First-principles data

| Crystal | Space group | Case | Functional | Remark | Result | observed |
|---|---|---|---|---|---|---|
| As2NiSrTi | I-4m2 | - | PET-OMat-S (machine-learned potential) | - | shear modulus (Hill average) 28.47 GPa; Young's modulus (Hill average) 74.48 GPa; elastic constant C11 113.2 GPa; elastic constant C12 45.71 GPa; elastic constant C13 46.47 GPa; elastic constant C33 83.47 GPa | - |
| AsCu2Ge4Sb5 | Cm | - | PBEsol | without LO-TO splitting | highest zone-center phonon 258 cm⁻¹ | - |
| Cu2GdO2ScTe2 | P4mm | - | HSE06 | - | magnetic moment 0.9 μB per atom | - |
| GeSi7 | P3m1 | -1.5% biaxial strain parallel to (10-10) | HSE06 | - | theoretical smallest direct gap 1.398 eV | - |
| rock-salt OZn | - | uniaxial [111] strain of -1.5% | r²SCAN | - | lattice constant a 4.259 Å; density 6.999 g/cm³; mean distance to the nearest neighbour 2.129 Å; shortest distance from O to its first shell of neighbours 2.129 Å; longest distance from O to its first shell of neighbours 2.129 Å; mean transverse strain 0.442 % | unstrained OZn (rock salt, Fm-3m): density = 6.91 g/cm³; unstrained OZn (rocksalt, Fm-3m): a = 4.275 Å (powder, 298 K, quenched to 1 bar, X-ray diffraction) |
| rock-salt NSc | - | uniaxial [111] strain of +4.5% | HSE06 | without LO-TO splitting | highest zone-center phonon 275 cm⁻¹ | NSc (Fm-3m): highest zone-centre phonon = 340.7 cm⁻¹ (film, spectroscopic ellipsometry) |
| Se6TaTe2Ti3 | P2/m | - | r2SCAN+rVV10 | - | volume 23 Å³ per atom | - |
| chalcopyrite AgAlSe2 | - | ε = +2% along [100], all other strain components zero | PBEsol | - | lowest optical phonon at the zone centre (negative if imaginary) 28.12 cm⁻¹ | - |
| BaSrCd4Ag2Zn2 | Amm2 | - | SOGGA | - | volume 24 Å³ per atom | - |
| AgSSeY | Cm | - | PBEsol | - | formation energy -1.3 eV per atom | - |
| C2N3Ta2W3 | P3m1 | - | SOGGA11 | - | density of states within about 0.2 eV of the Fermi level 0.203 states/eV per atom | - |
| CHf3N3V | Pmmm | - | PBEsol | - | formation energy -1.5 eV per atom | - |
| SSeSn2Te2 | P3m1 | - | LDA | - | formation energy -0.2 eV per atom | - |
| BGaP2 | Pmc2_1 | - | M06-2X | - | theoretical smallest direct gap 3.449 eV | - |
| Zr2AuC | R-3m | - | MACE-MPA-0 (machine-learned potential) | - | volume 17 Å³ per atom | - |
| SSnTe | C2/m | +0.8% biaxial strain parallel to (100) | SCAN+rVV10 | - | density of states within about 0.2 eV of the Fermi level 0.170 states/eV per atom | - |
| FLaS | R-3m | - | PBEsol | - | lowest optical phonon at the zone centre (negative if imaginary) 34.81 cm⁻¹; mean lattice thermal conductivity at 300 K 4.330 W/(m K); lattice thermal conductivity across the c axis at 300 K 4.756 W/(m K); lattice thermal conductivity along the c axis at 300 K 3.478 W/(m K); mean lattice thermal conductivity at 300 K with a single isotope of each element 4.334 W/(m K) | - |
| Ag2GeSeTe2 | Cmc2_1 | - | r²SCAN | - | formation energy -0.1 eV per atom | - |
| PbFCl-type LaSeF | P4/nmm | - | SOGGA | without LO-TO splitting | highest zone-center phonon 292 cm⁻¹ | - |
| Hf2NiRu | P4/mmm | - | PBEsol | - | elastic Debye temperature 303.2 K | - |
| BaSrO4 | Pmmm | 1 + 1 superlattice | r2SCAN+D3(BJ)-ATM | - | formation energy -2.0 eV per atom | - |
| Ba3S4Sb2Te2 | R-3m | - | PET-MAD-S 1.6 (machine-learned potential) | doubtful: it includes the strain energy of another functional's geometry | formation energy -1.4 eV per atom | - |
| AlCo3Zr2 | R-3m | - | r²SCAN | - | density of states within about 0.4 eV of the Fermi level 0.950 states/eV per atom | - |
| AuNi4Sc | F-43m | - | PBEsol | - | theoretical band gap 0.0 eV | - |
| Sb3ScSe4Te2 | Cm | - | HSEsol+SOC | - | theoretical smallest direct gap 0.865 eV | - |
| AuCuF6 | R-3 | applied [0001]–[11-20] shear of +1.5% | PBEsol | without LO-TO splitting | highest zone-center phonon 550 cm⁻¹ | - |
| Cu3S5SeY3 | P31m | - | SOGGA | - | hole mass (harmonic mean over directions) 0.270 m_e | - |
| AuInTe2 | I-42m | - | r²SCAN | - | mean electronic relative permittivity 8.044; long-wavelength refractive index (mean over directions) 2.836 | AuInTe2 (chalcopyrite, I-42d): refractive index = 3.3 (film, at 650 nm) |
| F6NiPt | R-3 | +0.75% biaxial strain parallel to (10-10) | B1WC | - | theoretical band gap 3.7 eV | - |
| CaO5TeZn | C2/c | - | r²SCAN | - | formation energy -1.9 eV per atom | - |
| CuPdSr2 | R3m | - | r2SCAN+D3(BJ) | - | volume 31 Å³ per atom | - |
| Cd3Se4Zn | R3m | at 1 GPa | Stillinger-Weber (force field) | without LO-TO splitting | highest zone-center phonon 317 cm⁻¹ | - |